DFT results

Q: What does SevenNet-0+D3(BJ) (machine-learned potential) give for ScSeCl (F-43m) (remark: without LO-TO splitting)?
A: The highest-frequency Γ mode without LO–TO splitting is 191 cm-1.

Q: What does PBEsol give for tetragonal In$_{4}$As$_{2}$PSb (I-4) (biaxially strained by +2% in the (001) plane, cell otherwise fixed) (remark: without LO-TO splitting)?
A: The highest-frequency Γ mode without LO–TO splitting is 276 cm-1.

Task: estimate the PBEsol result for hexagonal germanium oxide (remark: without LO-TO splitting).
Answer: highest-frequency Γ mode without LO–TO splitting 903 cm-1
In the lab, it shows a highest zone-centre phonon of 960 cm⁻¹ (Raman).

Task: estimate the PET-OMAD-S (machine-learned potential) result for Zr2MoRu (Fm-3m) (remark: without LO-TO splitting).
Answer: highest-frequency Γ mode without LO–TO splitting 198 cm-1

Task: estimate the SevenNet-0 (machine-learned potential) result for orthorhombic Mg$_{3}$Se$_{2}$Te (Imm2) (remark: without LO-TO splitting).
Answer: highest-frequency Γ mode without LO–TO splitting 263 cm-1

Task: estimate the PBEsol result for orthorhombic Ti$_{3}$TaN$_{2}$ (Imm2) (remark: without LO-TO splitting).
Answer: highest-frequency Γ mode without LO–TO splitting 667 cm-1

Q: What does r2SCAN give for CdNbNi2 (P4/mmm) (remark: without LO-TO splitting)?
A: The highest-frequency Γ mode without LO–TO splitting is 244 cm-1.

Q: What does PET-MAD-S 1.6 (machine-learned potential) give for tetragonal Rb$_{2}$ZnH$_{4}$ (I4/mmm) (remark: without LO-TO splitting)?
A: The highest-frequency Γ mode without LO–TO splitting is 1117 cm-1.

Task: estimate the PBEsol result for La4SnGe3 (Cm) (remark: without LO-TO splitting).
Answer: highest-frequency Γ mode without LO–TO splitting 173 cm-1

Task: estimate the AM05 result for hexagonal AuKCl2 (P63/mmc) (remark: without LO-TO splitting).
Answer: highest-frequency Γ mode without LO–TO splitting 359 cm-1

Task: estimate the LDA result for BaTa2S6 (P-31m) (remark: without LO-TO splitting).
Answer: highest-frequency Γ mode without LO–TO splitting 401 cm-1

Q: What does PBEsol give for cubic ZrNiCuAl (F-43m) (remark: without LO-TO splitting)?
A: The highest-frequency Γ mode without LO–TO splitting is 278 cm-1.

Q: What does HISS give for orthorhombic WAlO$_{4}$ (Cmmm) (uniaxial [001] strain of -4.5%) (remark: without LO-TO splitting)?
A: The highest-frequency Γ mode without LO–TO splitting is 947 cm-1.

Task: estimate the rVV10 result for CuC2N3 (Cmcm) (+2% biaxial strain in the (001) plane) (remark: without LO-TO splitting).
Answer: highest-frequency Γ mode without LO–TO splitting 2320 cm-1
As measured, unstrained CuC2N3 (Cmcm) has a highest zone-centre phonon of 2294 cm⁻¹ (powder, Raman and infrared spectroscopy).

Task: estimate the PBEsol result for orthorhombic ordered Sn$_{0.5}$Si$_{0.5}$O$_{2}$ (P222$_{1}$) (remark: without LO-TO splitting).
Answer: highest-frequency Γ mode without LO–TO splitting 1039 cm-1

Q: What does PET-MAD-S 1.6 (machine-learned potential) give for orthorhombic LaZn$_{2}$AlGe (Imm2) (remark: without LO-TO splitting)?
A: The highest-frequency Γ mode without LO–TO splitting is 266 cm-1.